DFT results

1. MgTb<sub>4</sub>As<sub>4</sub>Te (I-4): DFT (r2SCAN) V/N 25.2 Å³/atom
2. ZnLi<sub>2</sub>GeS<sub>4</sub> (I-4): DFT (r2SCAN) V/N 20.0 Å³/atom; vs observed: ZnLi2GeS4 (Pc): volume 19.84 Å³/atom (296 K, diffraction)
3. OF<sub>9</sub>P (R3): r2SCAN+rVV10 V/N 12.6 Å³/atom
4. AlCaSi (Pnma): DFT (r2SCAN) V/N 20.8 Å³/atom
5. AlBe<sub>3</sub>FeB (R3m): DFT (r2SCAN) V/N 8.1 Å³/atom
6. Re<sub>2</sub>WTe<sub>4</sub> (P-1): r2SCAN+rVV10 V/N 25.2 Å³/atom
7. lithium permanganate (Cmcm): DFT (r2SCAN) V/N 11.9 Å³/atom; vs observed: volume 12.27 Å³/atom (diffraction)
8. tetragonal HoNi2Si2 (I4/mmm, No. 139): DFT (r2SCAN) V/N 14.6 Å³/atom; vs observed: volume 14.77 Å³/atom (diffraction)
9. Be<sub>2</sub>GeS<sub>4</sub> (I-42m): DFT (r2SCAN) V/N 17.6 Å³/atom
10. Mg<sub>2</sub>Si<sub>5</sub>O<sub>12</sub> (C222): DFT (r2SCAN) V/N 13.8 Å³/atom
11. GaIr<sub>2</sub>Ge (Pmn2<sub>1</sub>): DFT (PBEsol) V/N 15.4 Å³/atom
12. LaSbSiO6 (P312): hybrid DFT (HSE06) V/N 12.6 Å³/atom
13. Mo<sub>3</sub>ZnTe<sub>4</sub> (P-1): r2SCANh V/N 24.9 Å³/atom
14. ZrScN (P-6m2): r2SCAN+rVV10 V/N 15.8 Å³/atom
15. rosiaite-type calcium metaantimonate: DFT (r2SCAN) V/N 13.4 Å³/atom; vs observed: volume 13.27 Å³/atom (294 K, diffraction)
16. Mo<sub>3</sub>Gd<sub>2</sub>Ba<sub>6</sub>O<sub>18</sub> (R-3): DFT (r2SCAN) V/N 15.0 Å³/atom
17. Sn<sub>7</sub>Hf<sub>3</sub>Pb<sub>10</sub>O<sub>30</sub> (R3): r2SCAN+rVV10 V/N 16.4 Å³/atom
18. AlCo<sub>2</sub>B<sub>2</sub> (Cmmm): DFT (r2SCAN) V/N 8.8 Å³/atom
19. Ta<sub>3</sub>Sc<sub>2</sub>CoO<sub>6</sub>F<sub>12</sub> (P-3): r2SCAN+rVV10 V/N 13.7 Å³/atom
20. Ga<sub>9</sub>Cd<sub>3</sub>Ag<sub>7</sub>Te<sub>20</sub> (R3): r2SCAN+rVV10 V/N 29.4 Å³/atom
21. Co<sub>2</sub>CaSiO<sub>6</sub> (C2/m): r2SCAN+rVV10 V/N 10.7 Å³/atom
22. SnHgCu<sub>2</sub>Te<sub>2</sub>I<sub>2</sub> (Pmma): DFT (r2SCAN) V/N 31.4 Å³/atom
23. PbSb2B6N6Te (P3): rev-vdW-DF2 V/N 16.4 Å³/atom
24. WHgSe<sub>2</sub> (P-6m2): r2SCAN+rVV10 V/N 22.5 Å³/atom